Simulation summary

## Cs2Li2PaTe4 in C2/m
r²SCAN+rVV10 results
net magnetization: 0.0 μB/atom

## Mn3Pd12As in P4/mmm, tetragonal
r²SCAN results
net magnetization: 0.9 μB/atom

## Ba2MgNpO6 in Fm-3m, cubic
r²SCAN+U results
net magnetization: 0.0 μB/atom

## VPd8Al2 in C2/m, monoclinic
r²SCAN results
net magnetization: 0.0 μB/atom

## Sc2Zr2Zn in I4/mmm, tetragonal
r²SCAN results
net magnetization: 0.0 μB/atom

## NaUBrCl4 in C2/m, monoclinic
r²SCAN+U results
net magnetization: 0.3 μB/atom

## OsBr3Cl2 in P-1
r²SCAN+rVV10 results
net magnetization: 0.0 μB/atom

## Bi2NpMoO8 in Cmmm
r²SCAN results
net magnetization: 0.0 μB/atom

## HfCoNiSi2 in I-4m2, tetragonal
r²SCAN results
net magnetization: 0.0 μB/atom

## V3SiB4 in Pmmm, orthorhombic
r²SCAN results
net magnetization: 0.0 μB/atom

## InCrSn2Cl8 in P-1, triclinic
r²SCAN+U+rVV10 results
net magnetization: 0.2 μB/atom

## FePd7Cu4 in P-3m1, trigonal
r²SCAN results
net magnetization: 0.0 μB/atom

## NaV3Cl8 in R-3m, rhombohedral
r²SCAN+U+rVV10 results
net magnetization: 0.7 μB/atom

## Fe2Ni in Cmcm, orthorhombic
r²SCAN results
net magnetization: 2.2 μB/atom

## YVRh2Sb2 in Pmn21, orthorhombic
r²SCAN results
net magnetization: 0.0 μB/atom

## Cr4InGeN2 in P-6m2
r²SCAN results
net magnetization: 0.0 μB/atom

## HfCrRh14 in P4/mmm, tetragonal
r²SCAN results
net magnetization: 0.0 μB/atom

## Y6IrSb2 in P-62m, hexagonal
r²SCAN+rVV10 results
net magnetization: 0.4 μB/atom

## Cs3ThU3Se8 in R-3m
r²SCAN+rVV10 results
net magnetization: 0.0 μB/atom

## MnFe4Si3 in Amm2, orthorhombic
r²SCAN results
net magnetization: 1.3 μB/atom
observed: MnFe4Si3 (alloy, P63/mcm): saturation moment per atom 0.9523 μB (20 K, vibrating-sample magnetometry)

## NaLi2PdCl6 in P1, triclinic
r²SCAN results
net magnetization: 0.1 μB/atom

## MnRh3Ga4 in P4/mmm, tetragonal
r²SCAN results
net magnetization: 0.3 μB/atom

## Sc3CuZn3 in Imm2
r²SCAN results
net magnetization: 0.1 μB/atom

## LaFePdSi2 in I-4m2
r²SCAN results
net magnetization: 0.0 μB/atom